First-principles data

Within r2SCAN, Ti$_3$MoAl$_2$ in P$\bar{3}$m1, no. 164 is found to have an average volume per atom of 16 Å³ per atom.

Within r2SCAN, YSb$_3$S$_6$ in P2$_1$/m, no. 11 is found to have a crystallographic density D$_x$ of 4.24 g cm⁻³, a formation energy with respect to competing phases of 4 meV/atom and a cohesive energy of the solid of 3.77 eV/atom.

RbNa$_2$FeO$_3$ in Pnma, no. 62 was studied in r2SCAN+U, where its bulk modulus B$_0$ equals 59 GPa.

Within AFQMC on cohesion (against r2SCAN+rVV10), Ca$_4$NH$_5$ in Immm, no. 71 is found to have a ΔE$_{coh}$ (AFQMC − DFT) of -0.22 eV/atom.

CdSbAs in C2, no. 5 was studied in G0W0 from r2SCAN (with r2SCAN's spin-orbit coupling added), where its computed lowest direct G₀W₀ quasiparticle gap including SOC equals 0.88 eV and its computed energy of the minimum direct gap above E$_g$ in G₀W₀ with SO coupling equals 0.28 eV.

orthorhombic SiSe$_2$ was studied in r2SCAN+rVV10, where its G-modulus equals 7 GPa and its Young modulus equals 17 GPa.

Within r2SCAN, ε-TiO is found to have a mean linear thermal expansion coefficient at 300 K within the full quasi-harmonic approximation (r2SCAN) of 6.9 ppm/K and a fraction of the positive contribution to thermal expansion canceled by modes with negative Grüneisen parameters at 300 K (r2SCAN) of 0.00 %. Measurements on TiO (cubic NaCl type, Fm-3m) find a linear thermal expansion coefficient of 7.6 10⁻⁶/K.

Within G0W0 from r2SCAN, before the exciton, PbB$_2$Se$_4$ in P2$_1$/c, no. 14 is found to have a computed G0W0 band gap without excitonic effects of 2.28 eV.

HfCoGa in P-62m was studied in r2SCAN, where its G-modulus equals 80 GPa and its Young modulus equals 205 GPa.

YTi2Ga4 in I4/mmm was studied in r2SCAN, where its maximum on-site magnetic moment equals 0.76 μ_B, its saturation magnetisation μ_0M_s equals 0.00 T, its absolute value of the spin polarization at E$_F$ equals 0.00 % and its energy gain of the FM state over the most stable alternative spin configuration equals -14 meV per magnetic atom.

Within r2SCAN, Ti$_3$SiC$_2$(10$\bar{1}$2) surface in P6$_3$/mmc, no. 194 is found to have a vacuum work function of 3.5 eV. In the lab, Ti3SiC2 (P63/mmc) shows a work function of 5.07 eV.

wurtzite InP in P6$_3$mc, no. 186 was studied in r2SCAN+rVV10, where its crystallographic density D$_x$ equals 4.75 g cm⁻³, its formation energy with respect to competing phases equals -247 meV/atom and its cohesive energy of the solid equals 3.44 eV/atom. Experimentally, InP (F-43m) has a cohesive energy of 3.36 eV per atom (atomisation enthalpy). Experimentally, InP (cubic -43m, F-43m) has a density of 4787 kg/m³.

Within the RPA on the volume (on r2SCAN's orbitals), AlN in F$\bar{4}$3m, no. 216 is found to have a RPA atomic volume of 10.59 Å³ per atom. Measurements on AlN (P63mc) find a volume of 10.43 Å³/atom (diffraction).

Y$_3$NiAlS$_7$ in P6$_3$, no. 173 was studied in r2SCAN, where its G-modulus equals 38 GPa and its Young modulus equals 97 GPa.

MnGe in P213 was studied in PBEsol+DMFT at 600 K with a fixed double counting, paramagnetic, where its charge gap of the paramagnetic DMFT solution equals 0.0 eV, its highest DMFT-calculated instantaneous local moment along the quantization axis equals 2.79 μ_B and its max. long-lived local moment m$_z$ (DMFT, PM phase) equals 2.17 μ_B. When it is measured, the band gap is 0 eV (a metal, no gap).

Within r2SCAN, Y$_3$GeSe$_2$ in Immm, no. 71 is found to have a formation enthalpy of -1.8 eV/atom.

InSbS$_2$ in R$\bar{3}$m, no. 166 was studied in r2SCAN+rVV10, where its total magnetic moment per atom equals 0.0 μB per atom.

ordered Ta$_{0.5}$Nb$_{0.5}$Tc in Fm$\bar{3}$m, no. 225 was studied in r2SCAN, where its G-modulus equals 132 GPa and its Young modulus equals 338 GPa.

RbMgCl$_3$ in P6$_3$/mmc, no. 194 was studied in r2SCAN+U, where its formation enthalpy equals -2.2 eV/atom.

Within r2SCAN, V3Ru4Si in P4/mmm is found to have a maximum on-site magnetic moment of 1.18 μ_B, a saturation magnetisation μ_0M_s of 0.27 T, an absolute value of the spin polarization at E$_F$ of 58 % and an energy gain of the FM state over the most stable alternative spin configuration of 19 meV per magnetic atom.

Ca3LaCr2Ti2O12 in Pm was studied in HSE06, where its computed band gap E$_g$ equals 0.6 eV.

CsBeScSe$_3$ in Cmcm, no. 63 was studied in diffusion Monte Carlo on cohesion (with LDA's fixed nodes, against r2SCAN), where its diffusion Monte Carlo correction to the cohesive energy equals -0.04 eV/atom.

hexagonal ZnTiO$_3$ was studied in GLLB-SC, where its computed difference between the direct and fundamental band gaps (GLLB-SC) equals 0.02 eV.

CrF$_3$ in Imma, no. 74 was studied in r2SCAN+U, where its average volume per atom equals 13 Å³ per atom.